DFT results

compound  symmetry  measured  functional  volume [Å³/atom]
PbF2  Fm-3m  volume = 18.02 Å³/atom (diffraction)  DFT-PBE  18
Ga3InTe2SeS  Cm  -  rev-vdW-DF2  28
zirconium tantalum carbide (Zr3Ta2C5)  R-3m  -  PET-OMAD-S (machine-learned potential)  12
tungsten molybdenum carbide (WMoC)  R3m  -  DFT-PBE  12
Ca2ZrTiO6  I4/m  -  MACE-MPA-0 (machine-learned potential)  13
β-Si3N4  P63/m  volume = 10.39 Å³/atom (150 K, diffraction)  SevenNet-0 (machine-learned potential)  11
hafnium niobium boride (HfNbB4)  Immm  -  SevenNet-l3i5 (machine-learned potential)  10
Ni-Al compound NiAl6  R-3m  -  EAM (force field)  16
Fe-Co-Ni compound FeCoNi2  Cm  -  DFT-PBEsol  11
Li-Gd-Ag compound Li3GdAg4  Im-3m  -  DFT-PBEsol  19
NaSbTeSe  P2/m  -  DFT-r2SCAN  29
rutile hafnium dioxide  P42/mnm  HfO2 (P21/c): volume = 11.53 Å³/atom (diffraction)  SevenNet-0 (machine-learned potential)  13